Computed values

| Compound | Space group | System | Functional | Remark | Result | lab value |
|---|---|---|---|---|---|---|
| monoclinic Al2Ga2P3As | Pm | under an applied pressure of 2 GPa | PBEsol | - | maximum first-shell Ga–neighbour separation r_max 2.426 Å; volumetric strain -2.299 % | - |
| tetragonal Pb2ZrTiO6 | P4mm | -0.5% axial strain in the [110] direction | CHGNet 0.3.0 (machine-learned potential) | - | E_strain 0.132 meV per atom; uniaxial stress (+ tensile, − compressive) -0.613 GPa | - |
| In2GaAlN4 | P21 | +4.5% shear strain between [100] and [010] | AM05 | - | calculated minimum direct energy gap 0.834 eV | - |
| monoclinic SnSi7Ge8 | Cm | - | MACE-MPA-0 (machine-learned potential) | - | lowest zone-centre optic mode frequency (negative when imaginary) 57.81 cm⁻¹ | - |
| cubic Li2O | Pn-3m | - | HSE06 | - | calculated band gap 4.23 eV | Li2O (Fm-3m): band gap = 8.0 eV |
| 4H-Ag | P63/mmc | - | PBEsol | - | volume 16.7 A^3/atom | volume = 18.04 Å³/atom (diffraction) |
| cubic Sr4GeBr4 | P-43m | - | PBEsol | - | density 3.450 g/cm^3; mean nearest-neighbour (NN) spacing 3.054 Å; a-axis length 7.097 Å; average distance from the Sr site to its 5 nearest neighbors 3.085 Å | - |
| YSbTeSe | R3m | on the lattice of YBiTeSe | r2SCAN+rVV10 | - | density of states N(E) averaged over approximately E_F ± 0.2 eV 0.467 states/eV per atom; average v_F 4.225 10⁵ m/s | - |
| Zn4SeTe3 | P-4m2 | - | PBEsol | doubtful | static dielectric constant ε_0 11.6 | - |
| orthorhombic VCoSi | Pnma | +1.12% [001]/[010] shear strain | LDA | - | density of states N(E) averaged over approximately E_F ± 0.4 eV 0.759 states/eV per atom | - |
| tetragonal SrVBi2 | I4/mmm | - | PBEsol | - | bulk modulus B 40 GPa | - |
| orthorhombic Ga4PAs3 | Pmm2 | - | PBEsol | - | directional harmonic mean hole mass ⟨1/m_h*⟩⁻¹ 0.116 m_e | - |
| C15 SrIr2 | - | (001) biaxial strain, ε = +2% | PW91 | - | density of states N(E) averaged over approximately E_F ± 0.2 eV 1.142 states/eV per atom; E_strain 8.389 meV per atom; avg. in-plane stress (+ = tension) 3.472 GPa | - |
| B2 TiPt | - | under an applied pressure of 9 GPa | PW91+SOC | - | volume 15.4 A^3/atom | TiPt (Pm-3m) at ambient pressure: volume = 16.26 Å³/atom (diffraction) |
| tetragonal InGaN2 | P-4m2 | - | r²SCAN | - | lowest zone-centre optic mode frequency (negative when imaginary) 147.4 cm⁻¹ | - |
| Ge2NI | - | sheet | PBE | - | electron affinity 4.25 eV | - |